LAK run on GeSi3C3Sn (P3m1) finished: theoretical E_gap = 0.0 eV
HSE06 hybrid DFT run on AuInCr4S8 (F-43m), spins alternating (001) planes finished: theoretical E_gap = 1.5 eV
DFT (PBEsol) run on NiPtSi2 (Pmn2_1), -3.6% (010) biaxial strain finished: theoretical E_gap = 0.0 eV
HSE06 hybrid DFT run on bismuth scandate (BiScO3) (P4mm) finished: theoretical E_gap = 2.3 eV
HSE03 run on ScIn3O6 (R3), shear strain of +3% between the [1-100] and [11-20] directions finished: theoretical E_gap = 3.2 eV
PBE0@PBE run on MoWS4 (P-6m2) finished: theoretical E_gap = 1.9 eV [expt.: MoWS4 (alloy, P63/mmc): band gap = 1.4 eV (photoluminescence at ambient conditions)]
HSE06@PBE run on Mo2S3Se (P3m1) finished: theoretical E_gap = 1.2 eV [expt.: Mo2S3Se (alloy, P63/mmc): optical gap = 1.79 eV (1 layer, photoluminescence)]
GW (G₀W₀@PBE) run on cubic strontium stannate finished: theoretical E_gap = 2.3 eV [expt.: SrSnO3 (perovskite, Pnma): optical gap = 4.06 eV]
rSCAN run on LaFe3Si2 (P6/mmm) finished: theoretical E_gap = 0.0 eV
DFT-LDA run on TiWCN (R3m) finished: theoretical E_gap = 0.0 eV
DFT (PBEsol) run on BST50 (BaSrTi2O6) (Fm-3m), +0.75% (001) biaxial strain finished: theoretical E_gap = 1.8 eV [expt.: Ba0.5Sr0.5TiO3 (alloy, Pm-3m): optical gap = 3.96 eV (film)]
HSE06@PBE run on GaInPAs (R3m), +0.75% uniaxial strain parallel to [11-20] finished: theoretical E_gap = 0.7 eV
WC run on MnHgS2 (P3m1) (remark: not the ground state) finished: theoretical E_gap = 0.0 eV
HSE06 hybrid DFT run on InAlSc2Y2Sb6 (P2/m) finished: theoretical E_gap = 0.0 eV
HSE06@PBE run on NbTaLi2O6 (R3) finished: theoretical E_gap = 6.0 eV
PW91 run on ZnMgO2 (P-6m2), +1.6% [0001] uniaxial strain, lateral dimensions fixed finished: theoretical E_gap = 1.3 eV [expt.: Mg0.5Zn0.5O (alloy): band gap = 4.5 eV (film)]
LAK run on V2CP MAX phase finished: theoretical E_gap = 0.0 eV
GW (G₀W₀@PBE) run on MoWS2Se2 (Cm), shear strain of +3.6% between the [010] and [001] directions finished: theoretical E_gap = 1.1 eV [expt.: MoWS2Se2 (alloy, P63/mmc): optical gap = 1.74 eV (nanostructure, UV-Vis absorbance)]
HSEsol run on chalcopyrite copper gallium diselenide (I-42d), -1% uniaxial strain parallel to [110] finished: theoretical E_gap = 1.3 eV [expt.: unstrained CuGaSe2 (I-42d): band gap = 1.65 eV (optical absorption)]
HSE06@PBE run on tin disulfide (SnS2), nanosheet, uniaxially strained by +1.6% along a shortest lattice vector, transverse dimensions unchanged finished: theoretical E_gap = 2.3 eV
DFT (PBEsol) run on manganese aluminate spinel, -2.4% equibiaxial strain in (001), other strain components zero finished: theoretical E_gap = 2.4 eV
DFT (PBE) run on In2Ge2O5 (P-3m1), at the lattice parameters of Lu2Ge2O5 finished: theoretical E_gap = 0.3 eV
r2SCAN meta-GGA run on Fe2Mn (P-3m1), -2% (0001) biaxial strain finished: theoretical E_gap = 0.0 eV
PBE+D3 run on CdMgSe2 (Fdd2) finished: theoretical E_gap = 1.6 eV
PBE+U run on VNbO5 (Cm), shear strain of +4.5% between the [010] and [100] directions finished: theoretical E_gap = 1.8 eV
B3LYP run on GeSi5N8 (I-4) finished: theoretical E_gap = 5.7 eV
DFT (PBE) run on WS2 (P63/mmc), -2.4% biaxial strain in the (0001) plane finished: theoretical E_gap = 0.9 eV [expt.: unstrained WS2 (P63/mmc): band gap = 1.35 eV (indirect)]
mBJ run on rhombohedral Al4C3 (R-3m), +2% uniaxial strain along [0001] finished: theoretical E_gap = 2.0 eV [expt.: unstrained Al4C3 (R-3m): band gap = 2.0 eV (approximate value)]
PBE0 run on zinc-blende gallium antimonide (F-43m) finished: theoretical E_gap = 1.5 eV [expt.: band gap = 0.8 eV (80 K, optical absorption edge)]
HSEsol run on BiZn2Br (R3m) finished: theoretical E_gap = 0.0 eV
r2SCAN+rVV10 run on sodium hydrosulfide (NaHS) (P2_1/m), shear strain of +5.4% between the [001] and [010] directions finished: theoretical E_gap = 3.9 eV
WC run on Bi2PbTe4, nanosheet finished: theoretical E_gap = 0.9 eV